L12 Fe3Ga by DFT (PBE) → volume 12.2 Å³ per atom [expt.: volume 12.67 Å³/atom (diffraction)]
Rb2HfF6 (space group Cmcm) by r2SCAN meta-GGA → volume 15.7 Å³ per atom [expt.: Rb2HfF6 (P-3m1): volume 17.43 Å³/atom (diffraction)]
U3P3S (space group R3c) by r2SCAN meta-GGA → density 9.57 g/cm³, energy above competing phases 13 meV/atom, cohesive energy 5.60 eV/atom, states at Fermi level 0.63 per eV per atom
Nb4SiN2S (space group P-6m2) by r²SCAN+rVV10 → formation energy -0.93 eV per atom
Ba5Ti3O11 (space group Imm2) by r2SCAN meta-GGA → volume 14.6 Å³ per atom
Rb3LaI6 (space group R3) by HSE06 hybrid DFT → computed least direct gap 4.79 eV
BaFeO3 (space group C2/m) by r²SCAN+U → volume 13.5 Å³ per atom [expt.: BaFeO3 (R3m): volume 13.08 Å³/atom (293 K, diffraction)]
Ba2CaLu2O6 (space group I4/mmm) by r2SCAN meta-GGA → formation energy -3.29 eV per atom
La3Pt4 (space group I-43d) by DFT (PBE) → density 11.52 g/cm³, energy above competing phases 56 meV/atom, cohesive energy 6.05 eV/atom, states at Fermi level 0.51 per eV per atom
Y2Te3 (space group P-31m) by DFT (PBE) → formation energy -1.40 eV per atom
Sr2HfGeO6 (space group C2/m) by r²SCAN+rVV10 → formation energy -3.16 eV per atom
Pb2WO5 (space group C2/m) by r2SCAN meta-GGA → density 7.98 g/cm³, cohesive energy 5.35 eV/atom